Calculated properties

At the PBEsol level, the (100) surface of Cd2HgSSe2 in Imm2 (4.3 Å film) shows an ionisation energy of 5.63 eV.
At the PBEsol level, orthorhombic NbTaN2(100) surface in Imm2, No. 44 (5.9 Å thick) shows a DOS near EF (about ±0.2 eV) of 0.619 states/eV per atom.
According to PBEsol, the (0001) surface of InGaO3 in R-3 (18.8 Å film) has an ionisation energy of 6.25 eV.
According to PBE+D3(BJ), a 2D slab of monoclinic Bi3SbS3Te3 in Pm, No. 6 (2L) has a ⟨dNN⟩ of 2.893 Å, a z_max − z_min of the atomic positions of 16.93 Å and an average interlayer distance d of 9.757 Å.
According to LDA, a Ge-on-Al substitution (Ge(Al)) (site 2 of 3) in rhombohedral Al3GaO6 in R3, No. 146 (substituted fraction x = 1/12) has a calculated maximum gap around the Fermi energy of 3.404 eV and a calculated gap between the highest occupied and lowest unoccupied levels of 0.000 eV. Experiment gives Al3GaO6 (alloy, R-3c) a band gap of 7.88 eV (film, XPS energy-loss onset).
According to MACE-MPA-0 (machine-learned potential), tetragonal sodium lanthanum oxide in I41/amd, No. 141 has a C44 of 42.58 GPa, a Poisson's ratio (Voigt–Reuss–Hill average) of 0.298, a speed of sound (longitudinal, polycrystalline) of 5.367 km/s, a speed of sound (shear waves, polycrystal) of 2.881 km/s and a Debye temperature from elastic constants of 375.5 K.
According to HSE06@PBE, rhombohedral InSbSe3 in R3m, No. 160 has a calculated Eg (direct) of 0.811 eV. Measurements on InSbSe3 (Pnma) find a band gap of 0.92 eV (optical measurement).
According to PBE, Sc2InAl2N5 in R3m has a calculated maximum gap around the Fermi energy of 1.270 eV and a calculated gap between the highest occupied and lowest unoccupied levels of 1.270 eV.
According to HSE06, the (0001) surface of β-Ge3N4 in P63/m (4.7 Å film) has a calculated Eg (direct) of 1.315 eV.
At the PBE level, trigonal Si6Sn5Ge in P31m, No. 157 shows an atomic volume of 27.1 Å3/atom.
According to TPSS, the (001) surface of Cd3SSe2 in Immm (17.7 Å film) (remark: doubtful: it includes the strain energy of another functional's geometry) has a surface energy of 0.47 J/m^2.
According to PET-OMat-S (machine-learned potential), MnP-type zirconium monotelluride(001) surface (10.5 Å thick) has a surface energy of 0.88 J/m^2.